Computed values

When calcium cadmium selenide (CaCdSe2) [R-3m] is calculated with r²SCANh, the calculated band gap is 2.8 eV. When scandium iron cobalt carbide (Sc2FeCoC2) [P4_2/mcm] is calculated with r²SCAN, the calculated band gap is 0.0 eV. We ran rev-vdW-DF2 on GeNBr [Pca2_1] and found that its calculated band gap is 2.3 eV. When Hf2O [P-3m1] is calculated with HSE, the calculated band gap is 0.0 eV. We ran r²SCAN on Na8Sr3MgNi4F24 [P1] and found that its calculated band gap is 3.0 eV. When wurtz-stannite Li2CdSnS4 is calculated with HSE06 with spin-orbit coupling, the calculated band gap is 3.0 eV. In experiments on it, the band gap is 3.26 eV (powder, diffuse reflectance). When barium silver antimonide (BaAgSb) [P6_3/mmc] is calculated with HSE, the calculated band gap is 0.5 eV. When MAX-phase Cr2GaN is calculated with r²SCAN, the calculated band gap is 0.0 eV. We ran GGA-PBE on Mn2Fe4Co3Sn [R3m] and found that its calculated band gap is 0.0 eV. We ran HSE on TlBiP2S6 [P2_1] and found that its calculated band gap is 2.7 eV. In the lab, it shows an optical gap of 1.81 eV (at 298 K, by diffuse reflectance). When Cs3OCl [Cmcm] is calculated with HSE, the calculated band gap is 2.2 eV. We ran r²SCAN+U on brannerite-type CeTi2O6 and found that its calculated band gap is 2.4 eV. As measured, CeTi2O6 (C2/m) has a band gap of 2.7 eV. We ran HSE on Co3Hf3SbTe3 [R3m] and found that its calculated band gap is 0.6 eV. We ran r²SCAN on intermetallic Ac2AuAl [Fm-3m] and found that its calculated band gap is 0.0 eV. We ran HSE on nickel zirconium sulfide (NiZr2S4) [Cm] and found that its calculated band gap is 0.7 eV. When natisite-type Li2TiSiO5 is calculated with HSE, the calculated band gap is 5.2 eV. When K2AgTeI [R-3m] is calculated with HSE, the calculated band gap is 1.7 eV. We ran r²SCAN on V3SiC [Cmcm] and found that its calculated band gap is 0.0 eV. We ran HSE on MoHg2P2S2 [P-3m1] and found that its calculated band gap is 0.0 eV. When calcium copper sulfide (CaCu2S2) [P-3m1] is calculated with HSE, the calculated band gap is 2.4 eV. When sodium titanium nitride (Na2TiN2) [I-42d] is calculated with HSEsol, the calculated band gap is 3.2 eV. When intermetallic FeRhIr [Amm2] is calculated with r²SCAN, the calculated band gap is 0.0 eV. We ran r²SCAN+U on CsMnF2 [Cmcm] and found that its calculated band gap is 0.0 eV. We ran GW (G0W0 from r²SCAN) on RbSbF6 [Fm-3m] and found that its calculated band gap is 11.4 eV.